[PET-MAD-S 1.6 (machine-learned potential)] TiSe₂, 2D slab, under an in-plane biaxial strain of -3% (remark: without LO-TO splitting): maximum zone-center phonon frequency (no LO-TO splitting) = 333 cm⁻¹
[optB88-vdW] HfZrSe₄, 2D slab, under an in-plane biaxial strain of +3% (remark: without LO-TO splitting): maximum zone-center phonon frequency (no LO-TO splitting) = 230 cm⁻¹
[GFN1-xTB (tight binding)] SiGe (space group P3m1, No. 156), +2.4% strain applied along the [112̄0] axis (remark: without LO-TO splitting): maximum zone-center phonon frequency (no LO-TO splitting) = 426 cm⁻¹ [experiment: Si0.5Ge0.5 (diamond-type random alloy, Fd-3m): highest zone-centre phonon = 490 cm⁻¹ (film, 300 K, Raman scattering)]
[PET-OMat-S (machine-learned potential)] PbSi₉ (space group I4̄, No. 82) (remark: without LO-TO splitting): maximum zone-center phonon frequency (no LO-TO splitting) = 488 cm⁻¹
[PET-OMat-S (machine-learned potential)] MnCoPtNi (space group Pmm2, No. 25) (remark: without LO-TO splitting): maximum zone-center phonon frequency (no LO-TO splitting) = 232 cm⁻¹
[PBE] beta-PbO₂ (remark: without LO-TO splitting): maximum zone-center phonon frequency (no LO-TO splitting) = 579 cm⁻¹ [experiment: highest zone-centre phonon = 653 cm⁻¹ (Raman)]
[Stillinger-Weber (force field)] WMoTe₄, 2D slab (remark: without LO-TO splitting): maximum zone-center phonon frequency (no LO-TO splitting) = 315 cm⁻¹
[r2SCAN+D3(BJ)] YPaO₄ (space group I4₁/amd, No. 141), +4.5% biaxial strain in (001), no Poisson relaxation (remark: without LO-TO splitting): maximum zone-center phonon frequency (no LO-TO splitting) = 617 cm⁻¹
[PBE] BaSi (space group Cmcm, No. 63), under an applied pressure of 1.5 GPa (remark: without LO-TO splitting): maximum zone-center phonon frequency (no LO-TO splitting) = 340 cm⁻¹
[MACE-MPA-0 (machine-learned potential)] LuFeBC (space group P4mm, No. 99) (remark: without LO-TO splitting): maximum zone-center phonon frequency (no LO-TO splitting) = 1053 cm⁻¹
[rigid-ion Morse (force field)] ScAlO₃ (space group R32, No. 155) (remark: without LO-TO splitting): maximum zone-center phonon frequency (no LO-TO splitting) = 837 cm⁻¹
[PBEsol+SOC] TiO₂ (space group P4₂/nmc, No. 137) (remark: without LO-TO splitting): maximum zone-center phonon frequency (no LO-TO splitting) = 668 cm⁻¹ [experiment: TiO2 (rutile, P42/mnm): highest zone-centre phonon = 826 cm⁻¹ (Raman-active B2g mode)]
[PW91] GeBi₂Te₄, 2D slab (remark: without LO-TO splitting): maximum zone-center phonon frequency (no LO-TO splitting) = 145 cm⁻¹
[PBE] MgZnO₂ (space group P3m1, No. 156), +2.4% biaxial strain in (0001), no Poisson relaxation (remark: without LO-TO splitting): maximum zone-center phonon frequency (no LO-TO splitting) = 488 cm⁻¹
[SevenNet-0+D3(BJ) (machine-learned potential)] LiAgAu2I8 (space group P-1) (remark: without LO-TO splitting): maximum zone-center phonon frequency (no LO-TO splitting) = 213 cm⁻¹
[PBEsol] CrPb₂O₅ (space group C2/m, No. 12), +0.8% strain applied along the [100] axis (remark: without LO-TO splitting): maximum zone-center phonon frequency (no LO-TO splitting) = 890 cm⁻¹
[PBEsol] β-Sn, -0.8% strain applied along the [110] axis (remark: without LO-TO splitting): maximum zone-center phonon frequency (no LO-TO splitting) = 139 cm⁻¹ [experiment: Sn (β-Sn, I41/amd): highest zone-centre phonon = 126.6 cm⁻¹ (Γ5 mode, zero-pressure value of fit to pressure data, Raman spectroscopy)]
[GFN1-xTB (tight binding)] PbSi3Ge4 (space group P3m1) (remark: without LO-TO splitting): maximum zone-center phonon frequency (no LO-TO splitting) = 357 cm⁻¹
[PBE] MgGeN2 (space group R3m), at 15 GPa (remark: without LO-TO splitting): maximum zone-center phonon frequency (no LO-TO splitting) = 861 cm⁻¹
[PET-OMAD-S+D3(BJ) (machine-learned potential)] WMoS₄ (space group P6̄m2, No. 187), +1.5% strain applied along the [0001] axis (remark: without LO-TO splitting): maximum zone-center phonon frequency (no LO-TO splitting) = 467 cm⁻¹
[PET-OMat-S (machine-learned potential)] cristobalite-type GeO₂ (space group P4₁2₁2, No. 92), -1.2% equibiaxial strain in (001) (remark: without LO-TO splitting): maximum zone-center phonon frequency (no LO-TO splitting) = 887 cm⁻¹ [experiment: unstrained GeO2 (rutile-type, P42/mnm): highest zone-centre phonon = 873 cm⁻¹ (300 K, micro-Raman spectroscopy)]
[PBEsol] PbSO4 (space group Pmn21) (remark: without LO-TO splitting): maximum zone-center phonon frequency (no LO-TO splitting) = 1095 cm⁻¹ [experiment: PbSO4 (Pnma): highest zone-centre phonon = 1157 cm⁻¹ (Raman)]
[SevenNet-l3i5 (machine-learned potential)] Cs₂PtAuH₆ (space group Fm3̄m, No. 225) (remark: without LO-TO splitting): maximum zone-center phonon frequency (no LO-TO splitting) = 2197 cm⁻¹
[r2SCAN+rVV10] MoCrS4 (space group P-6m2), +1.2% biaxial strain in the (0001) plane (remark: without LO-TO splitting): maximum zone-center phonon frequency (no LO-TO splitting) = 495 cm⁻¹
[LDA] ScGaAlInO₆ (space group R3, No. 146), -0.75% strain applied along the [0001] axis (remark: without LO-TO splitting): maximum zone-center phonon frequency (no LO-TO splitting) = 686 cm⁻¹
[SevenNet-l3i5 (machine-learned potential)] TiCuSb (space group P6₃/mmc, No. 194) (remark: without LO-TO splitting): maximum zone-center phonon frequency (no LO-TO splitting) = 200 cm⁻¹
[PET-OMat-S+D3(BJ) (machine-learned potential)] WMoS₂Te₂ (space group P6̄m2, No. 187) (remark: without LO-TO splitting): maximum zone-center phonon frequency (no LO-TO splitting) = 436 cm⁻¹
[rev-vdW-DF2] CdSnO₂ (space group P4mm, No. 99), under an applied pressure of 1 GPa (remark: without LO-TO splitting): maximum zone-center phonon frequency (no LO-TO splitting) = 467 cm⁻¹
[PET-OMAD-S (machine-learned potential)] MoS₂, 2D slab, under an in-plane biaxial strain of +1.6% (remark: without LO-TO splitting): maximum zone-center phonon frequency (no LO-TO splitting) = 454 cm⁻¹
[SevenNet-l3i5 (machine-learned potential)] NbAs₂O₆ (space group Pbca, No. 61) (remark: without LO-TO splitting): maximum zone-center phonon frequency (no LO-TO splitting) = 878 cm⁻¹
[PBE] RhAuSn₂ (space group P3̄m1, No. 164) (remark: without LO-TO splitting): maximum zone-center phonon frequency (no LO-TO splitting) = 194 cm⁻¹
[PBE] FeSe (space group P63/mmc), on the lattice of MnSe (remark: without LO-TO splitting): maximum zone-center phonon frequency (no LO-TO splitting) = 158 cm⁻¹